| Compound | Space group | Case | Theory | Result | lab value |
|---|---|---|---|---|---|
| Pr2Co2Al | C2/c | - | DFT (r2SCAN) | volume per atom 20.7 Å3/atom | volume 20.27 Å³/atom (diffraction) |
| Pt2Ta | Cmcm | - | DFT (r2SCAN) | volume per atom 16.1 Å3/atom | volume 15.90 Å³/atom (diffraction) |
| SnCdNa2S4 | Pmn2_1 | - | r2SCAN+rVV10 | computed electronic band gap 2.11 eV | - |
| Nb7Zr | Im-3m | - | linear response in PBEsol | EPC constant λ 1.54 | - |
| MgMnV(BO3)2 | Pnn2 | - | DFT (r2SCAN) | energy of the lowest non-ferromagnetic order relative to the ferromagnetic state -62 meV per magnetic atom | - |
| SbTe5 | P2/m | - | rev-vdW-DF2 | formation energy from the elements -0.01 eV/atom | - |
| CuAu-ordered AlGaN2 | - | temperature: 300, grain: 20 | Boltzmann equation in r2SCAN | average κL at 300 K (BTE, r2SCAN) 145.24 W/(m K); 300 K lattice thermal conductivity (LTC) in the lowest-κ direction from r2SCAN Boltzmann transport calculations 118.61 W/(m K); κL anisotropy (max/min) at 300 K from the r²SCAN phonon BTE 1.34; average frequency-normalised phonon linewidth at 300 K (Boltzmann transport, r2SCAN) 0.30 %; fractional contribution of intermode tunnelling to κph at T = 300 K from the phonon Boltzmann equation in r2SCAN 0.00 %; average lattice thermal conductivity at 300 K for a grain size of 20 nm (r2SCAN) 18.1 W/(m K) | - |
| cuprite (copper(I) oxide) | - | - | the Bethe-Salpeter equation (on r2SCAN's bands) | BSE binding energy of the lowest singlet exciton 0.085 eV; E(S1) − E(T1) 29.7 meV; offset above S1 of the lowest singlet exciton that is not optically dark 85 meV | exciton binding energy 150 meV (free exciton) |
| pyrochlore scandium pyrogermanate | - | - | r2SCAN+rVV10 | volume per atom 10.0 Å3/atom | - |
| HfGe2N4 | P-3m1 | - | Meep, on r2SCAN with the gap of HSE06 | extinction ratio of the wire-grid polariser at a wavelength of 193 nm 30.4 dB; wire-grid transmission for the passed polarisation at 193 nm 23 % | - |
| Hf2Te3(10-11) | R-3 | - | r2SCAN+rVV10 | surface energy σ 0.77 J/m^2 | - |
| AuCsGe2Cl6 | Pa-3 | - | DFT (r2SCAN) | formation energy from the elements -1.19 eV/atom | - |